DFT results

| Formula | Symmetry | System | Method | Remark | Result | experiment |
|---|---|---|---|---|---|---|
| BaLu<sub>2</sub>Ag<sub>3</sub> | P4/mmm, #123 | - | DFT (PBEsol) | - | calculated band gap 0.00 eV | - |
| Heusler TiCo<sub>2</sub>Sn | - | - | MS2 | - | density of states within about 0.2 eV of the Fermi level 0.227 states/eV per atom; mean Fermi velocity 4.451 10⁵ m/s; spin polarisation near the Fermi level 99.71 %; largest spin moment on one atom 1.168 μB | ordered moment = 1.03 μB (for Co, Moment per Co) |
| Mg<sub>2</sub>TaO<sub>3</sub> | P-3m1, #164 | - | DFT (PBEsol) | - | density of states within about 0.4 eV of the Fermi level 0.137 states/eV per atom; shear modulus (Hill average) 118.0 GPa; Young's modulus (Hill average) 296.9 GPa; highest zone-centre vibration of the computed cell 658.8 cm⁻¹; Poisson's ratio (Hill average) 0.258; longitudinal speed of sound in a polycrystal 6.747 km/s | - |
| HgSc2SeTe3 | P1 | - | r2SCAN+rVV10 | doubtful: it includes the strain energy of another functional's geometry | formation energy -0.92 eV per atom | - |
| Sn<sub>2</sub>Pb<sub>3</sub>Si<sub>3</sub> | Cmm2, #35 | - | vdW-DF-cx | - | density of states within about 0.2 eV of the Fermi level 0.173 states/eV per atom | - |
| WNiB | Cmcm, #63 | - | DFT (PBEsol) | without LO-TO splitting | highest zone-center phonon 754 cm⁻¹ | - |
| TeO2 | Fdd2 | +3% biaxial strain in the (001) plane | r2SCAN meta-GGA | - | lowest optical phonon at the zone centre (negative if imaginary) 123.4 cm⁻¹; mean electronic relative permittivity 4.418; long-wavelength refractive index (mean over directions) 2.102 | unstrained TeO2 (alpha, tetragonal paratellurite, P41212): electronic permittivity = 5.38 (single crystal, along c, 300 K, FT-IR reflectance); unstrained TeO2 (phase not stated): refractive index = 2.26 (single crystal, at 630 nm, anomalous Bragg diffraction geometry) |
| Hf<sub>2</sub>TiNbN<sub>4</sub> | P2/m, #10 | - | MACE-MPA-0 (machine-learned potential) | - | formation energy -1.60 eV per atom | - |
| ordered In<sub>1.5</sub>Ga<sub>0.5</sub>SSe<sub>2</sub> | P1, #1 | - | SevenNet-0+D3(BJ) (machine-learned potential) | - | bulk modulus 31 GPa | - |
| CaC<sub>4</sub>S<sub>4</sub> | I4<sub>1</sub>/amd, #141 | - | r2SCAN meta-GGA | - | density 1.672 g/cm³; mean distance to the nearest neighbour 1.663 Å; lattice constant a 8.846 Å; lattice constant c 10.98 Å; mean distance from the S site to its first shell of neighbours 1.692 Å | - |
| D022 NbAl3 | I4/mmm | -1% uniaxial strain along [100] | HSE06 hybrid DFT | - | volume 15.6 Å³ per atom | - |
| LaLuZrGa<sub>2</sub> | I-4m2, #119 | at 8 GPa | r2SCAN meta-GGA | - | lowest optical phonon at the zone centre (negative if imaginary) 84.37 cm⁻¹ | - |